Computed values

TiSe2 (space group P21/m, no. 11)
functional: DFT-r2SCAN
calculated energy band gap: 0.00 eV
lab value: TiSe2 (1T, normal (undistorted) phase, P-3m1): band gap 0.08 eV (single crystal, ARPES)

β-Y2NCl3
functional: MS1
calculated energy band gap: 2.49 eV

Sr2SnO2Se2 (space group C2/m, no. 12)
functional: mTASK
harmonic average of the effective mass of holes over crystal directions: 0.936 m0

Zr2CAs (space group R3m, no. 160)
functional: DFT-PBEsol
lowest zone-center optical phonon frequency (negative if imaginary): 151.2 cm-1
e-ph resistivity at room temperature (I ∥ ab): 54.09 μΩ cm
ρph(300 K) along c: 61.15 μΩ cm
electron-phonon mass enhancement parameter λ: 0.880
conduction-electron mean free path at room temperature: 2.252 nm

PbB2Se4 (space group I422, no. 97)
functional: DFT-r2SCAN
remark: without LO-TO splitting
highest optical phonon frequency at Γ: 707 cm-1

CoNi2Zn3 (space group P4/mmm, no. 123)
functional: DFT-r2SCAN
lowest zone-center optical phonon frequency (negative if imaginary): 135.0 cm-1

Hf2ZrPbO8 (space group I-4, no. 82)
functional: DFT-PBEsol
formation energy: -2.83 eV per atom

HfZr2 (space group P6/mmm, no. 191), -0.5% biaxial strain parallel to (0001)
functional: rev-vdW-DF2
remark: without LO-TO splitting
highest optical phonon frequency at Γ: 170 cm-1

FeAs2O (space group Pmc21), -3.6% uniaxial strain along [100]
functional: r2SCAN+rVV10
maximum local spin moment: 3.153 μ_B

Mg2Pt6B (space group Fm-3m)
functional: DFT-r2SCAN
resistivity ρ at 300 K: 19.8 μΩ cm

VRh (space group Cmmm, no. 65)
functional: SevenNet-0 (machine-learned potential)
remark: without LO-TO splitting
highest optical phonon frequency at Γ: 282 cm-1

IrCoCuAl3 (space group P4mm, no. 99)
functional: PBEsol+SOC
electronic density of states near the Fermi level (within about 0.4 eV): 0.297 states/eV per atom
maximum local spin moment: 0.393 μ_B
maximum magnitude of the site-projected orbital moment: 0.020 μ_B

ordered GaSe0.5S0.5 (space group R3m, no. 160)
functional: PET-MAD-S 1.6+D3(BJ) (machine-learned potential)
formation energy: -0.76 eV per atom

Ca3N2 (space group C2/m)
functional: r2SCAN+D4
calculated energy band gap: 1.96 eV
lab value: Ca3N2 (α, anti-bixbyite, Ia-3): band gap 1.55 eV

Hf2WPt (space group Fm-3m, no. 225)
functional: rMS-RPBEl
electronic density of states near the Fermi level (within about 0.2 eV): 0.264 states/eV per atom
Fermi-surface average of vF: 4.309 10⁵ m/s

Cu2Pb3GeAs6 (space group P1, no. 1)
functional: DFT-r2SCAN
D_calc: 6.761 g/cm3
average nearest-neighbour interatomic distance: 2.465 angstrom
lattice constant a: 7.256 angstrom
unit-cell edge length b: 7.259 angstrom
c-axis length: 7.270 angstrom
average distance from Ge to its 4 nearest neighbors: 2.495 angstrom

Mg2NiAg (space group Fm-3m)
functional: DFT-r2SCAN
elastic stiffness coefficient c44: 59.65 GPa
Poisson's ratio (Voigt–Reuss–Hill average): 0.322
vL (polycrystal): 4.775 km s⁻¹
polycrystalline transverse sound velocity: 2.446 km s⁻¹
Debye temperature ΘD from the average sound velocity: 325.0 K

MgThI2Br4 (space group C2/m, no. 12)
functional: r2SCAN+rVV10
remark: doubtful
effective mass of electrons: 4.16 m0

CsK2InCl6 (space group R3, no. 146)
functional: DFT-PBEsol
lowest zone-center optical phonon frequency (negative if imaginary): 40.44 cm-1

Cd2Fe3Si (space group R-3m, no. 166)
functional: SevenNet-0 (machine-learned potential)
remark: without LO-TO splitting
highest optical phonon frequency at Γ: 383 cm-1

CaMg2P2 (space group P-3m1, no. 164), uniaxial strain ∥ [0001]: -3.6%, transverse dimensions constant
functional: PBEsol+D3(BJ)
strain energy per atom: 9.119 meV/atom
tension-positive uniaxial stress: -4.037 GPa

ordered AlAs0.5Sb0.5 (space group P-4m2, no. 115)
functional: DFT-HSE06
calculated minimum direct band gap: 1.354 eV
harmonic average of the effective mass of holes over crystal directions: 0.222 m0
Hill shear modulus: 37.89 GPa
polycrystalline Young's modulus (Hill): 95.14 GPa
elastic stiffness coefficient c11: 122.2 GPa
elastic stiffness coefficient c12: 25.24 GPa

RaSrMgMoO6 (space group F-43m, no. 216)
functional: r2SCAN+D3(BJ)
effective mass of electrons: 1.11 m0

Au2SbCuIn2 (space group P-4m2, no. 115)
functional: SevenNet-l3i5 (machine-learned potential)
K0: 69 GPa

Ca3Zn5S7Se (space group P3m1, no. 156)
functional: DFT-PBEsol
remark: without LO-TO splitting
highest optical phonon frequency at Γ: 384 cm-1

ThTl2F6 (space group P-62m, no. 189)
functional: DFT-PBEsol
elastic stiffness coefficient c44: 10.47 GPa
Poisson's ratio (Voigt–Reuss–Hill average): 0.400
vL (polycrystal): 2.857 km s⁻¹
polycrystalline transverse sound velocity: 1.168 km s⁻¹
Debye temperature ΘD from the average sound velocity: 152.6 K

BaAuCdGe2 (space group I-4m2)
functional: DFT-r2SCAN
c-axis resistivity scaling figure of merit (ρ0λ): 20.25 10⁻¹⁶ Ω m²

delafossite AgInO2, -1.6% biaxial strain parallel to (11-20)
functional: r2SCAN-L
volume: 14.8 Å^3/atom
lab value: unstrained AgInO2 (R-3m): volume 14.63 Å³/atom (diffraction)

BeZnCdS2Se (space group P21)
functional: DFT-PBEsol
vL (polycrystal): 4.988 km s⁻¹
polycrystalline transverse sound velocity: 2.606 km s⁻¹
Debye temperature ΘD from the average sound velocity: 321.2 K

Hg2GeSiBi4 (space group I-4)
functional: DFT-PBEsol
formation energy: 0.23 eV per atom

Nb3Mo3Al2 (space group R32, no. 155), using the W3Mo3Al2 cell parameters
functional: DFT-PBEsol
resistivity ρ at 300 K: 74.2 μΩ cm

PdAg (space group Fd-3m)
functional: DFT-r2SCAN
energy relative to the CuPt-type phase: 1.86 meV/atom